Simulation summary

## VAl (Cmmm)
DFT-PBEsol results
formation energy per atom: -0.21 eV atom⁻¹

## Gd3RuO7 (Cmc21)
DFT-HSE06 results
computed electronic band gap: 2.32 eV

## SrH4P2O6 (P-1)
HSE06+D3 results
mean atomic volume: 11.2 Å^3/atom
expt.: volume 11.73 Å³/atom (diffraction)

## ZrPdSn (P63/mmc)
r²SCANh results
computed electronic band gap: 0.00 eV

## Mn2FeGa3 (C2/m)
DFT-r2SCAN results
maximum local moment m_max: 3.42 μ_B
μ_0M: 0.00 T
absolute spin polarisation at the Fermi level: 0.00 %
energy gain of the FM state over the most stable alternative spin configuration: -57 meV per magnetic atom

## langasite-type CTGS
DFT-r2SCAN results
mean atomic volume: 12.3 Å^3/atom
expt.: volume 12.35 Å³/atom (diffraction)

## Na3BeH5 (I4/mcm), (101) slab
DFT-r2SCAN results
surface energy γ: 0.43 J/m²

## rock-salt lead polonide
DFT-r2SCAN results
D_calc: 9.33 g/cm3
decomposition energy ΔE_d (compound minus competing phases): -159 meV atom⁻¹
atomisation energy per atom: 2.85 eV atom⁻¹
expt.: density 9.6 g/cm³ (halite)

## Pu3Al (Pm-3m)
DFT-r2SCAN results
net magnetic moment μ: 4.39 μB/atom

## Sc3Ag4Al4 (Immm)
DFT-r2SCAN results
net magnetic moment μ: 0.00 μB/atom

## Mg6TiO8 (Fm-3m)
the RPA on the bulk modulus (on r²SCAN's orbitals) results
RPA bulk modulus: 146 GPa

## BaZn2O3 (Cmc21)
DFT-HSE06 results
computed electronic band gap: 3.54 eV